We ran PBE on MgHf2Ga2 (P4/mbm) and found that its incompressibility is 103 GPa.
We ran r2SCAN on ScZrCoSi2 (C2/m) and found that its cell volume per atom is 16.1 Å³/atom.
Measurements on Rh2S3 (Pbcn) find a volume of 15.54 Å³/atom (diffraction). We ran r2SCAN+rVV10 on Rh2S3 (Pbcn) and found that its cell volume per atom is 15.6 Å³/atom.
We ran r2SCAN on TeO2 (Fdd2) and found that its magnetization M is 0.00 μB/atom.
When Ag2Cu7O8 (Pmmm) is calculated with r2SCAN, the computed direct gap Eg^dir is 0.44 eV.
Experiment gives Ba2CaWO6 (I4/m) a band gap of 3.6 eV (powder, diffuse reflectance). When cubic barium calcium tungstate is calculated with HSE06, the computed direct gap Eg^dir is 4.32 eV.
When VF3 (vanadium(III) fluoride) (Imma) is calculated with r2SCAN, the magnetization M is 0.50 μB/atom.
Experiment gives Fe3O4 (Fd-3m) a saturation moment per atom of 0.586 μB (approximate). When Fe3O4 (ferroferric oxide) (Cm) is calculated with r2SCAN+U, the magnetization M is 0.71 μB/atom.